| Formula | Symmetry | Method | Calculated direct band gap [eV] | measured |
|---|---|---|---|---|
| BrCl₂Cs₃ | #164 | PBEsol+D3 | 4.679 | - |
| GeMgN₂ | #166 | HSE06 hybrid DFT | 4.356 | GeMgN2 (Pna21): band gap = 4.28 eV (film, optical transmittance) |